DFT results

compound & symmetry & case & experiment & method & remark & result \\
\hline
Rb2Te & Fm-3m & on the lattice of K2Te & - & PET-OMat-S (machine-learned potential) & - & shear modulus (Hill average) 5.68 GPa; Young's modulus (Hill average) 15.53 GPa; elastic constant C11 27.82 GPa; elastic constant C12 15.34 GPa; elastic constant C44 5.33 GPa; Poisson's ratio (Hill average) 0.367 \\
ordered InGa$_{0.5}$Al$_{0.5}$O$_3$ & P$\bar{6}$m2, No. 187 & - & - & MACE-MPA-0 (machine-learned potential) & - & elastic constant C44 99.54 GPa; Poisson's ratio (Hill average) 0.300; longitudinal speed of sound in a polycrystal 6.702 km/s; transverse speed of sound in a polycrystal 3.582 km/s; elastic Debye temperature 525.8 K \\
LiAlZr2O6 & Pmm2 & - & - & SevenNet-l3i5 (machine-learned potential) & without LO-TO splitting & highest zone-center phonon 784 cm⁻¹ \\
Mg4GeSiO8 & F-43m & on the lattice of Mg4PbSiO8 & - & PBEsol & - & static dielectric constant 11 \\
Mg2SnGeO6 & R3 & +1% biaxial strain in the (0001) plane & - & PBE & - & hole mass (harmonic mean over directions) 2.041 m_e; energy relative to the unstrained cell 2.294 meV/atom; mean in-plane stress, positive in tension 3.650 GPa \\
H2ZrTeO6 & R-3 & at 4 GPa & - & PBE & doubtful & hole mass (harmonic mean over directions) 1.113 m_e \\
S$_2$Ti & - & atomically thin sheet & - & PBE & - & electron affinity 5.7 eV \\
GaS & P63/mmc & started as NiAs type & - & PBE+D3(BJ) & - & density of states within about 0.2 eV of the Fermi level 0.300 states/eV per atom; mean Fermi velocity 7.514 10⁵ m/s; energy relative to the P-6m2 structure 208.5 meV/atom \\
PtSe & P4$_2$/mmc, No. 131 & - & - & PBEsol & - & volume 21 Å³ per atom \\
Al$_3$Cu & I4/mmm, No. 139 & lattice parameters set to AgAl$_3$ values & - & PBEsol & - & resistivity times mean free path, ρλ (in the basal plane) 6.313 10⁻¹⁶ Ω m²; resistivity times mean free path, ρλ (along c) 6.990 10⁻¹⁶ Ω m² \\
IrRh & P4/mmm, No. 123 & biaxially strained by -2.25% in the (001) plane, cell otherwise fixed & - & PBE & without LO-TO splitting & highest zone-center phonon 229 cm⁻¹ \\
α-Sn & - & ε = +1.6% along [001], all other strain components zero & Sn (diamond cubic (alpha-Sn), Fd-3m): highest zone-centre phonon 198 cm⁻¹ (film, 300 K, Raman spectroscopy) & PBEsol & without LO-TO splitting & highest zone-center phonon 180 cm⁻¹ \\